DFT results

Task: estimate the GLLB-SC result for cubic barium metatitanate ([110] axis strained by +1%, remaining dimensions unchanged) (remark: doubtful).
Answer: orientationally averaged effective hole mass (harmonic average) 1.394 mₑ

Q: What does GLLB-SC give for A-type yttrium sesquioxide?
A: The orientationally averaged effective hole mass (harmonic average) is 1.114 mₑ.

Task: estimate the revPBE result for monoclinic HfGeSi4N8 in Pm.
Answer: orientationally averaged effective hole mass (harmonic average) 1.289 mₑ

Q: What does DFT (LDA) give for monoclinic PbCdSe2 in Cm (remark: doubtful)?
A: The orientationally averaged effective hole mass (harmonic average) is 0.343 mₑ.

Q: What does DFT-PBE give for HfZrTi2O8 in C222 (+3% uniaxial strain along [010]) (remark: doubtful)?
A: The orientationally averaged effective hole mass (harmonic average) is 3.466 mₑ.

Q: What does PBEsol+D3 give for orthorhombic CuGaCl4 in Cmmm (at a pressure of 8 GPa) (remark: doubtful)?
A: The orientationally averaged effective hole mass (harmonic average) is 1.798 mₑ.

Experiment gives TiCoSb (half-Heusler C1b, F-43m) at ambient pressure a hole mass of 1.9 m_e (single crystal, heavy holes, ARPES).
Q: What does LDA+U+SOC give for half-Heusler titanium cobalt antimonide (at a pressure of 4 GPa)?
A: The orientationally averaged effective hole mass (harmonic average) is 0.815 mₑ.

Task: estimate the DFT-PBEsol result for rhombohedral PbB2SnO6 in R-3.
Answer: orientationally averaged effective hole mass (harmonic average) 1.807 mₑ

Q: What does PW91 give for monoclinic ordered Ga0.5Al0.5N in Cm ((100)-plane biaxial strain: -3.6%)?
A: The orientationally averaged effective hole mass (harmonic average) is 0.646 mₑ.

Task: estimate the DFT (LDA) result for β-quartz silicon(IV) oxide ([1-100] axis strained uniaxially by +1.5%) (remark: doubtful).
Answer: orientationally averaged effective hole mass (harmonic average) 2.444 mₑ

Q: What does DFT (r2SCAN) give for orthorhombic Zn3SSe2 in Cmc2_1 ((100)-plane biaxial strain: -1.5%)?
A: The orientationally averaged effective hole mass (harmonic average) is 0.421 mₑ, the strain energy is 4.140 meV per atom and the mean in-plane normal stress in the tension-positive convention is -1.903 GPa.

Task: estimate the DFT-PBE result for Hg2PbS2Se in I-4m2.
Answer: orientationally averaged effective hole mass (harmonic average) 0.381 mₑ, elastic modulus C11 57.42 GPa, elastic modulus C12 27.79 GPa, elastic modulus C13 37.48 GPa and elastic modulus C33 50.55 GPa

Task: estimate the DFT-PBEsol result for InGa4P5 in I-4 (on the lattice of InGa4As5).
Answer: orientationally averaged effective hole mass (harmonic average) 0.114 mₑ

Task: estimate the AM05 result for cubic Cs2YAgF6 in Fm-3m ((110) plane strained biaxially by +4.5%, remaining dimensions unchanged) (remark: doubtful).
Answer: orientationally averaged effective hole mass (harmonic average) 2.393 mₑ

Q: What does DFT-PBEsol give for ScAl2GaO6 in R3 (+2.25% shear strain between [1-100] and [0001]) (remark: doubtful)?
A: The orientationally averaged effective hole mass (harmonic average) is 4.051 mₑ.

Task: estimate the DFT (r2SCAN) result for rhombohedral CuBiF4 in R-3m (remark: doubtful).
Answer: orientationally averaged effective hole mass (harmonic average) 6.665 mₑ

Measurements on BP (F-43m) find a shear modulus of 136 GPa and a Young's modulus of 362 GPa (polycrystal, nanoindentation).
Task: estimate the DFT (LDA) result for wurtzite boron monophosphide.
Answer: orientationally averaged effective hole mass (harmonic average) 0.371 mₑ, Hill-averaged shear modulus GH 169.0 GPa, VRH-averaged elastic modulus E 384.6 GPa, elastic modulus C11 427.9 GPa and elastic modulus C12 66.96 GPa

Q: What does r2SCAN+D3(BJ) give for cubic Rb2AgSbCl6 in Fm-3m ((111)-plane biaxial strain: +1.2%)?
A: The orientationally averaged effective hole mass (harmonic average) is 0.392 mₑ.

Q: What does revPBE give for monoclinic zirconium(IV) oxide in P2_1/c (remark: doubtful)?
A: The orientationally averaged effective hole mass (harmonic average) is 2.761 mₑ.

Task: estimate the revPBE+D3(BJ) result for trigonal ordered Ge0.5Si0.5N in P3m1.
Answer: orientationally averaged effective hole mass (harmonic average) 0.522 mₑ

Q: What does WC give for monoclinic Ba2Bi2O5 in P2_1/c (remark: doubtful)?
A: The orientationally averaged effective hole mass (harmonic average) is 1.135 mₑ.

Task: estimate the DFT-PBE result for AlLaFe2O6 in R3 (remark: doubtful).
Answer: orientationally averaged effective hole mass (harmonic average) 3.289 mₑ

Q: What does PBE+D3(BJ) give for Hf3ZrS6Se2 in Pm (+4.5% biaxial strain in the (001) plane, other dimensions held)?
A: The orientationally averaged effective hole mass (harmonic average) is 0.736 mₑ, the strain energy is 40.95 meV per atom and the mean in-plane normal stress in the tension-positive convention is 6.099 GPa.

Task: estimate the DFT-PBE result for monoclinic ordered Ta1.5Nb0.5O5 in Pm ((001)-plane biaxial strain: +1.2%).
Answer: orientationally averaged effective hole mass (harmonic average) 5.001 mₑ